Calculated properties

Crystal & Symmetry & Method & Result & experiment \\
\hline
K$_2$SnSe$_3$ & No. 2 & HSE06 hybrid DFT & calculated direct gap E$_g$^dir 2.63 eV & - \\
NaBiS2 & I41/amd & evGW0 from r²SCAN & minimum vertical QP gap in eigenvalue-only self-consistent GW with fixed W (evGW0) 1.46 eV & NaBiS2 (alloy, Fm-3m): band gap = 1.4 eV (nanostructure, optical absorption) \\